Computed values

PET-OMat-S (machine-learned potential) gives BBi2O6Sc in No. 146 an elastic constant C44 of 18.55 GPa, a Poisson's ratio (Hill average) of 0.309, a longitudinal speed of sound in a polycrystal of 4.062 km/s, a transverse speed of sound in a polycrystal of 2.137 km/s and an elastic Debye temperature of 292.1 K.

DFT (PBEsol) predicts that BInN2 in No. 31 has a mean electron mass of 0.32 m_e.

DFT (PBE) gives thortveitite (scandium pyrosilicate) a mean electron mass of 2.06 m_e.

DFT (PBEsol) predicts that Cr2WMoN4 in P3m1 (remark: doubtful) has an energy of formation of -0.62 eV/atom.

DFT (r2SCAN) predicts that zavaritskite (bismuthyl fluoride) has a volume of 14.5 Å³/atom. As measured, BiOF (P4/nmm) has a volume of 14.57 Å³/atom (diffraction).

DFT (PBE) gives Cu3Sn in P63/mmc (remark: doubtful) a density of states within about 0.2 eV of the Fermi level of 0.289 states/eV per atom.

MACE-MPA-0+D3(BJ) (machine-learned potential) gives AgCuIn2Se4 in No. 82 a volume of 26.0 Å³/atom.

DFT (PBE) gives Cu2FeSn in No. 38 (4 GPa) a longest distance from Cu to its first shell of neighbours of 2.918 Å and a change in volume of -3.338 %.